{"formula": "W2Si3Ge", "sg": "Amm2", "case": "(010) surface plane, 4.6-Å-thick slab", "xc": "optB86b-vdW", "work function φ [eV]": 4.8}
{"formula": "MoPt2-type VPt2", "sg": "Immm", "case": "(010) surface, 9.6 Å film", "xc": "DFT (LDA)", "work function φ [eV]": 5.1}
{"formula": "Ru", "sg": "Fm-3m", "case": "(001) surface, 13.2 Å film", "xc": "DFT-PBEsol", "work function φ [eV]": 5.0, "lab value": "Ru (P63/mmc): work function 5.52 eV ((001) face, macroscopic work function)"}
{"formula": "lanthanum aluminum germanide", "case": "(110)-oriented slab, thickness ~8 Å, In replacing the outermost Al atoms", "xc": "DFT-PBEsol", "work function φ [eV]": 3.7}
{"formula": "dhcp aluminum", "case": "(0001) surface plane, 11.8-Å-thick slab", "xc": "SCAN", "work function φ [eV]": 4.1, "lab value": "Al (Fm-3m): work function 4.26 eV"}
{"formula": "TiNbRu2", "sg": "P4/mmm", "case": "(110) surface plane, 8.6-Å-thick slab", "xc": "DFT (r2SCAN)", "work function φ [eV]": 4.5}
{"formula": "NaLiGaH2", "case": "(110) film, about 8 Å thick (on the ordered crystal's own axes)", "xc": "DFT-PBE", "work function φ [eV]": 2.2}
{"formula": "TiSTe", "case": "2D sheet", "xc": "DFT-PBEsol", "remark": "doubtful", "work function φ [eV]": 5.1}
{"formula": "C49 zirconium disilicide", "case": "(001) surface plane, 7.3-Å-thick slab", "xc": "DFT-PBEsol", "work function φ [eV]": 4.3, "lab value": "ZrSi2 (Cmcm): work function 3.95 eV"}
{"formula": "TaWSe4", "case": "2D sheet", "xc": "vdW-DF", "work function φ [eV]": 5.5}
{"formula": "Ti2CoPtSi2", "sg": "P21/m", "case": "(010) surface, 5.6 Å film", "xc": "DFT-PBEsol", "work function φ [eV]": 4.6}
{"formula": "Al2Cu", "sg": "P-3m1", "case": "(10-10) surface plane, 12.3-Å-thick slab", "xc": "DFT-PBEsol", "work function φ [eV]": 4.1}
{"formula": "RuIr", "case": "(0001)-oriented slab, ~9 Å thick ({0001} of the parent hexagonal lattice), outermost Ir replaced by Co", "xc": "DFT (LDA)", "work function φ [eV]": 5.0}
{"formula": "palladium", "case": "(111) surface plane, 4.5-Å-thick slab", "xc": "DFT-PBEsol", "work function φ [eV]": 5.3, "lab value": "work function 5.55 eV ((111) face)"}
{"formula": "CuBiOTe", "sg": "P4/nmm", "case": "(100) surface plane, 10.0-Å-thick slab", "xc": "PBE+rVV10L", "work function φ [eV]": 3.9}
{"formula": "LaIn3", "case": "(111) film, about 8 Å thick, with Pb for the outermost In", "xc": "DFT-PBE", "work function φ [eV]": 3.6}
{"formula": "Ni2Ga3", "sg": "P-3m1", "case": "(0001) surface, 4.9 Å film", "xc": "DFT-PBEsol", "work function φ [eV]": 4.7}
{"formula": "NbMoN2", "sg": "P-6m2", "case": "(11-20) surface plane, 5.8-Å-thick slab", "xc": "DFT (r2SCAN)", "work function φ [eV]": 4.3}
{"formula": "FeB-type HfSi", "sg": "Pnma", "case": "(001) surface, 10.3 Å film", "xc": "DFT-PBEsol", "work function φ [eV]": 4.2}
{"formula": "AuCu3Sn4", "sg": "P-3m1", "case": "(10-10) surface plane, 7.4-Å-thick slab", "xc": "DFT-PBE", "work function φ [eV]": 4.2}
{"formula": "MnFe3", "sg": "C2/m", "case": "(010) surface, 3.6 Å film", "xc": "DFT (LDA)", "remark": "doubtful", "work function φ [eV]": 4.8}
{"formula": "MoSeTe", "sg": "P6_3mc", "case": "2D sheet, thickness of 4 layers", "xc": "PBE+D3(BJ)", "remark": "doubtful", "work function φ [eV]": 5.4}
{"formula": "HfCoNiSi2", "sg": "I-4m2", "case": "(100) surface plane, 5.6-Å-thick slab", "xc": "DFT-PBEsol", "work function φ [eV]": 4.7}
{"formula": "Ni4GeSi", "case": "(010)-oriented slab, approximately 10 Å thick, indexed in the unit cell of the ordered structure", "xc": "DFT (LDA)", "work function φ [eV]": 4.9}
{"formula": "HfSnS2Se2", "case": "sheet", "xc": "DFT-PBEsol", "work function φ [eV]": 6.1}
{"formula": "Ni3Sn4", "sg": "C2/m", "case": "(001) surface plane, 10.2-Å-thick slab", "xc": "DFT-PBE", "work function φ [eV]": 4.3}
{"formula": "LaAu", "case": "(110)-oriented slab, thickness ~10 Å, Y replacing the outermost La atoms", "xc": "DFT-PBE", "work function φ [eV]": 2.8}
{"formula": "HfZrN2", "sg": "P4/mmm", "case": "(110) surface plane, 6.8-Å-thick slab", "xc": "optB88-vdW", "work function φ [eV]": 2.5}
{"formula": "MnP-type nickel monosilicide", "case": "(100) surface plane, 5.1-Å-thick slab", "xc": "DFT-PBE", "work function φ [eV]": 4.8, "lab value": "NiSi (Pnma): work function 4.7 eV"}
{"formula": "1T-chromium ditelluride", "case": "2D sheet, thickness of 2 layers", "xc": "vdW-DF-C09", "work function φ [eV]": 5.1}
{"formula": "MoReS2Se2", "sg": "Cm", "case": "2D sheet, thickness of 2 layers", "xc": "PBE+D3(BJ)", "remark": "doubtful", "work function φ [eV]": 4.5}
{"formula": "titanium monosilicide", "sg": "Cmmm", "case": "(100) surface plane, 7.2-Å-thick slab", "xc": "DFT (LDA)", "work function φ [eV]": 4.1}